[r2SCAN+SOC] Mo3Si5Ge in C2, #5: V/N = 13.6 Å3/atom
[DFT-r2SCAN] Zn4SSe3 in Amm2: V/N = 21.9 Å3/atom
[DFT-PBEsol] BaW2O4 in I4_1/amd, #141: V/N = 12.6 Å3/atom
[SG4] MoSn2 in Fddd: V/N = 20.3 Å3/atom
[DFT-HSE06] GaAl4N2P3 in I-4m2, #119, -0.5% strain applied along the [001] axis: V/N = 15.7 Å3/atom
[DFT-PBEsol] LaYAl2O6 in Imm2, at 12 GPa: V/N = 10.0 Å3/atom
[DFT-r2SCAN] HfCo6Ge6 in P6/mmm, #191: V/N = 12.8 Å3/atom
[DFT-r2SCAN] Ca2CdO3 in P-3m1, #164: V/N = 13.6 Å3/atom
[rigid-ion Morse (force field)] nickel monoxide in R-3m, #166, +0.75% strain applied along the [1-100] axis: V/N = 9.2 Å3/atom; vs lab value: unstrained NiO (Fm-3m): volume 9.11 Å³/atom (diffraction)
[DFT-HSE06] Gd4BiSbC4 in P4/mmm, #123: V/N = 20.7 Å3/atom
[rev-vdW-DF2] WMo3Se8 in P-6m2, #187, biaxially strained by -1% in the (0001) plane: V/N = 20.2 Å3/atom
[Stillinger-Weber (force field)] HgZn3S4 in R3m, #160: V/N = 21.1 Å3/atom
[DFT (LDA)] Mn2Pd3 in I4/mmm, #139, spin-parallel state: V/N = 13.9 Å3/atom
[DFT-PBEsol] Cu2InGaS4 in I-42m, #121: V/N = 19.6 Å3/atom
[DFT-r2SCAN] orthorhombic copper germanium selenide, +0.75% strain applied along the [010] axis: V/N = 21.6 Å3/atom; vs lab value: unstrained Cu2GeSe3 (Cc): volume 21.48 Å³/atom (293 K, diffraction)
[rVV10] C4Se6 in P2_1/c, #14, external pressure of 2 GPa: V/N = 20.3 Å3/atom
[DFT-HSE06] CaLaCu2Si4 in Amm2, #38: V/N = 18.2 Å3/atom
[vdW-DF3-opt1] AuScTe2 in I-42d, #122: V/N = 32.6 Å3/atom
[r2SCAN+D3(BJ)] ZrPt2SSe5 in P3m1: V/N = 22.1 Å3/atom
[r2SCAN+D3(BJ)] Mg4S2I3Br in Cm, #8: V/N = 25.8 Å3/atom
[SOGGA] Ba2AlBiO6 in Fm-3m, #225: V/N = 13.2 Å3/atom
[r2SCAN+rVV10] Ti3FeTe6 in R-3: V/N = 23.2 Å3/atom
[DFT-PBEsol] Mn5Fe3 in Cmmm, #65 (remark: doubtful): V/N = 10.1 Å3/atom
[DFT-r2SCAN] Hf4MnRh3 in P4/mmm, #123, +0.8% strain applied along the [110] axis: V/N = 16.8 Å3/atom
[DFT-PBEsol] Co4PdRu3 in P-6m2 (remark: not the ground state): V/N = 12.1 Å3/atom
[PET-OMat-S (machine-learned potential)] Co5Ga4Al in P4/mmm, -1.5% uniaxial strain along [110]: V/N = 11.8 Å3/atom
[r2SCAN+D3(BJ)] TiSnTaS6 in R3, +0.8% biaxial strain in the (0001) plane: V/N = 21.4 Å3/atom
[DFT-r2SCAN] Co5Ni3 in Cmmm, #65, +1.5% strain applied along the [100] axis: V/N = 10.7 Å3/atom
[MACE-MPA-0 (machine-learned potential)] Sc6SiC in P2/m, #10: V/N = 21.8 Å3/atom
[DFT-PBEsol] Ca2GaO3Br in P4/nmm, at 9 GPa: V/N = 13.5 Å3/atom
[DFT-r2SCAN] Sc4GeSe3 in P2/c, #13, biaxially strained by -3% in the (001) plane: V/N = 20.0 Å3/atom
[DFT-HSE06] Mg2Y6N in Fm-3m, -0.8% biaxial strain in the (001) plane: V/N = 26.6 Å3/atom